Calculations on Pt₂Ge (P6₃/mmc) with DFT-PBE yield a mean atomic volume of 16.0 Å³ per atom.
Calculations on NaFe₂O₃ (P3̄m1) (under uniaxial strain of +0.75% in the [11̄00] direction) with MACE-MPA-0 (machine-learned potential) (remark: not the ground state) yield an elastic strain energy of 0.266 meV per atom and a longitudinal stress in uniaxial tension (+) or compression (−) of 1.003 GPa.
With DFT-PBEsol, we obtain for Tl3AsS3 (R3m) (at 1.5 GPa) a ΔV/V0 of -5.038 %.
Calculations on CoZn₅O₆ (P3m1) ((0001) biaxial strain, ε = +1%) with rigid-ion Morse (force field) yield a mean atomic volume of 11.7 Å³ per atom.
Experiment gives SrTiO3 (Pm-3m) at ambient pressure a volume of 11.85 Å³/atom (diffraction). Calculations on STO (P4mm) (at p = 10 GPa) with DFT-PBEsol yield a mean atomic volume of 11.3 Å³ per atom.
With LAK, we obtain for Ba3SrNb2O9 (P63/mmc) a directionally averaged hole effective mass (harmonic mean) of 2.511 m_0.
Calculations on Ga₃YN₄ (P4̄3m) (constrained to the Ga₃InN₄ lattice) with GFN1-xTB (tight binding) yield an arithmetic mean of the Voigt and Reuss shear moduli of 30.64 GPa, a Young's modulus E in the Hill approximation of 74.87 GPa, an elastic stiffness constant C11 of 84.56 GPa, an elastic stiffness constant C12 of 25.02 GPa, an elastic stiffness constant C44 of 31.23 GPa and a Poisson's ratio from the Hill-averaged bulk and shear moduli of 0.222.
Calculations on In₄Sb₃Bi (Pmm2) (under +1.5% shear between [010] and [001]) with DFT-PBEsol yield a nearest-neighbor distance averaged over all atoms of 2.833 Å, a shortest Sb–neighbor distance in the first coordination shell of 2.818 Å and a maximum distance from Sb to its first-shell neighbors of 2.840 Å.
Calculations on KCu₃O₂ (R3̄m) (at p = 2.5 GPa) with GW (G0W0@PBE) yield a theoretical minimum direct energy gap of 2.924 eV.
Calculations on CdMgSn2O6 (R3) (-1.2% biaxial strain in the (11-20) plane) with r²SCAN+D3(BJ) (remark: doubtful: it includes the strain energy of another functional's geometry) yield an elastic strain energy of -4.635 meV per atom.
With DFT-PBE, we obtain for Ga₂NAs (P3m1) ((0001) biaxial strain, ε = +1.2%) a N(E) within ~0.2 eV of EF of 0.133 states/eV per atom.
Calculations on InAlP2 (Cm) with DFT-PBE (remark: doubtful: it includes the strain energy of another functional's geometry) yield a formation energy per atom of -0.43 eV per atom.
Calculations on WReS2Se2 (P-6m2) with PBE+D3(BJ) yield a N(E) within ~0.2 eV of EF of 0.427 states/eV per atom, a spin polarisation in the vicinity of the Fermi level of 11.93 % and a highest spin moment of any atom of 0.410 Bohr magnetons.
Calculations on normal spinel Mg2SnO4 (Fd-3m) with WC yield a lowest zone-center optical phonon frequency (negative if imaginary) of 141.2 cm⁻¹.
As measured, Ti (P63/mmc) has a C44 of 46.7 GPa (hcp, single crystal, 298 K), a Poisson's ratio of 0.34 (hcp), a longitudinal speed of sound of 6.07 km/s (polycrystal, 295 K), a transverse speed of sound of 3.125 km/s (polycrystal, 295 K) and a Debye temperature of 420 K (hcp, determined near 4 K). With PET-MAD-S 1.6 (machine-learned potential), we obtain for alpha-titanium (P6₃/mmc) an elastic stiffness constant C44 of 23.89 GPa, a Poisson's ratio from the Hill-averaged bulk and shear moduli of 0.366, a longitudinal acoustic velocity (polycrystalline average) of 5.462 km/s, a vt (polycrystal) of 2.507 km/s and an elastic Debye temperature θD of 324.3 K.
Measurements on ZrSiO4 (body-centred tetragonal, I41/amd) at ambient pressure find a band gap of 6.5 eV (approximate experimental value). Calculations on zirconium orthosilicate (R3̄m) (at p = 4 GPa) with WC yield a theoretical band gap of 4.06 eV.
Calculations on B1 lead(II) telluride (+1% (001) biaxial strain, out-of-plane dimension fixed) with DFT-PBEsol yield a lowest zone-center optical phonon frequency (negative if imaginary) of 30.44 cm⁻¹.
With DFT-PBE, we obtain for AgMnSi (F4̄3m) a magnetization M of 1.34 μ_B/atom.
Calculations on W₃SnSSe₇ (P3m1) (-2.4% (0001) biaxial strain, out-of-plane dimension fixed) with GFN1-xTB (tight binding) (remark: doubtful: it relaxed to a cell whose proportions differ from the given one's by over 8%) yield a N(E) within ~0.4 eV of EF of 0.202 states/eV per atom, an elastic strain energy of 12.99 meV per atom and an average in-plane stress (tensile positive) of -4.022 GPa.
Calculations on Y2Sc2AlInN6 (P2/m) (-4.5% biaxial strain in the (001) plane) with B3LYP yield a theoretical band gap of 1.87 eV.
Calculations on TiMo₂Si₆ (C222) with AM05 yield a N(E) within ~0.2 eV of EF of 0.391 states/eV per atom.
With DFT (LDA), we obtain for Ge₄SSe₂Te (Pm) (under uniaxial strain of +1.5% in the [100] direction) a theoretical minimum direct energy gap of 0.834 eV.
With DFT (LDA), we obtain for RbKMg2F6 (P4/mmm) a theoretical band gap of 6.99 eV.
Calculations on Si₆C (R3m) (under uniaxial strain of -0.75% in the [112̄0] direction) with DFT-PBEsol yield a lattice parameter a of 3.622 Å, a c-axis lattice parameter of 63.45 Å, a crystallographic density Dx of 2.508 g/cm^3, a nearest-neighbor distance averaged over all atoms of 2.153 Å, a shortest Si–neighbor distance in the first coordination shell of 1.910 Å and a maximum distance from Si to its first-shell neighbors of 2.341 Å.
Calculations on TlGeI3 (Pm-3m) with DFT-PBEsol (remark: without LO-TO splitting) yield a highest phonon wavenumber at q = 0 (without LO–TO splitting) of 93 cm⁻¹.
With DFT (r2SCAN), we obtain for AuBNBr (P3m1) (on the lattice of AuBNCl) (remark: doubtful) a N(E) within ~0.2 eV of EF of 0.212 states/eV per atom.
Calculations on ScAg₂ (I4/mmm) with PET-OMAD-S (machine-learned potential) yield a mean atomic volume of 18.0 Å³ per atom.
With rSCAN, we obtain for CdMnSe₂ (P3m1) a theoretical band gap of 0.83 eV.
With mBJ, we obtain for PbCd₂S₃ (Cc) (Cc configuration) (remark: doubtful) a directionally averaged hole effective mass (harmonic mean) of 1.326 m_0.
Calculations on Cd₅ZnP₂BiAs (Amm2) with hybrid DFT (HSE06) yield a theoretical band gap of 0.00 eV.
With PET-OMAD-S (machine-learned potential), we obtain for an atomically thin sheet of MoSSe (biaxial in-plane strain ε = +1%) an elastic strain energy of 2.836 meV per atom and a mean in-plane 2D stress (positive = tensile) of 1.517 N/m.
Calculations on PdRu₃Ge₂Si₂ (Pm) with DFT-PBE yield a formation energy per atom of -0.44 eV per atom.